| crystal | space group | case | functional | remark | result | expt. |
|---|---|---|---|---|---|---|
| HfGe4SiN8 | C2/m | -0.75% uniaxial strain along [001] | PBEsol | - | lattice constant a 10.23 Å; lattice constant b 5.875 Å; lattice constant c 5.866 Å; density 7.008 g/cm³; mean distance to the nearest neighbour 1.925 Å; shortest distance from N to its first shell of neighbours 1.860 Å | - |
| ReO3-type AlF3 | - | (001) plane strained biaxially by -3% | revPBE | - | calculated band gap 8.18 eV | unstrained AlF3 (R-3c): band gap 11.0 eV (approximate value) |
| NiFe | R-3m | - | PET-OMat-S (machine-learned potential) | - | volume 11.2 Å³ per atom | NiFe (P4/mmm): volume 11.49 Å³/atom (diffraction) |
| chromium iron phosphide CrFe2P12 | No. 14 | - | PBE | - | volume 14.9 Å³ per atom | - |
| LaScO3 | P3m1 | - | r2SCAN | - | lattice constant a 3.697 Å; lattice constant c 5.866 Å; density 5.545 g/cm³; mean distance to the nearest neighbour 2.195 Å | LaScO3 (perovskite, Pnma): density 5.786 g/cm³ (from unit-cell volume) |
| sodium cadmium iron fluoride NaCdFeF6 | No. 150 | - | PBE+U | - | magnetic moment 0.56 μB per atom | - |
| Ni3Cu3Sn2 intermetallic | No. 38 | - | PW91 | - | density of states within about 0.2 eV of the Fermi level 0.522 states/eV per atom | - |
| yttrium niobium oxide YNbO4 | No. 13 | +2% biaxial strain parallel to (010), zero out-of-plane strain | HSE06@PBE | - | calculated smallest direct gap 5.734 eV | unstrained YNbO4 (C2/c): optical gap 4.4 eV (luminescence excitation spectrum) |
| strontium niobium tin oxide Sr2NbSnO6 | No. 123 | - | MACE-MPA-0 (machine-learned potential) | - | volume 13.9 Å³ per atom | - |
| strontium zirconium titanium oxide Sr2ZrTiO6 | No. 225 | - | PBEsol | without LO-TO splitting | highest zone-center phonon 843 cm⁻¹ | - |
| PtLi3Sn4 intermetallic | No. 10 | - | LDA | - | formation energy -0.28 eV per atom | - |
| vanadium oxide V5O12 | No. 5 | - | CHGNet 0.3.0 (machine-learned potential) | - | volume 14.9 Å³ per atom | - |
| lead molybdenum oxide Pb2MoO5 | No. 12 | +3% [100] uniaxial strain | PET-MAD-S 1.6 (machine-learned potential) | - | volume 17.7 Å³ per atom | unstrained Pb2MoO5 (C2/m): volume 16.98 Å³/atom (diffraction) |
| ordered Hf0.75Zr0.25N | No. 65 | - | PBE | - | elastic Debye temperature 519.4 K | - |
| RhSn intermetallic | No. 194 | - | PBEsol | - | density 9.800 g/cm³; mean distance to the nearest neighbour 2.665 Å; lattice constant a 3.906 Å; lattice constant c 5.685 Å; mean distance from the Sn site to its 6 nearest neighbours 2.665 Å | - |
| tantalum tungsten molybdenum arsenide TaWMoAs3 | No. 156 | - | revTPSS | - | volume 16.2 Å³ per atom | - |
| ordered W0.75Mo0.25O3 | No. 123 | -1% [001] uniaxial strain | PBEsol | doubtful: the gap is so narrow that the bands may be inverted | hole mass (harmonic mean over directions) 1.775 m_e | - |
| Co3Au3InSn intermetallic | No. 25 | - | LDA | - | magnetic moment 0.55 μB per atom | - |
| ZrMoN2 | P-3m1 | +1% uniaxial strain along [1-100] | LDA | - | density of states within about 0.2 eV of the Fermi level 0.328 states/eV per atom; mean Fermi velocity 3.556 10⁵ m/s; energy relative to the unstrained cell 1.302 meV/atom; uniaxial stress, positive in tension 3.952 GPa | - |
| Mn3FeNi4 intermetallic | No. 123 | - | PBEsol | - | magnetic moment 2.03 μB per atom | - |
| strontium copper oxide Sr2CuO3 | No. 71 | -0.75% [010] uniaxial strain | PBEsol | - | volume 14.2 Å³ per atom | unstrained Sr2CuO3 (Immm): volume 14.54 Å³/atom (diffraction) |
| lead tin titanium oxide Pb2SnTiO6 | No. 99 | - | PBE | - | lowest optical phonon at the zone centre (negative if imaginary) 30.35 cm⁻¹ | - |
| ordered W0.75Mo0.25Te2 | No. 187 | - | r2SCAN+rVV10 | - | volume 25.7 Å³ per atom | - |
| magnesium cobalt manganese oxide MgCo2Mn2O8 | No. 44 | - | PBE+U | - | formation energy -1.84 eV per atom | - |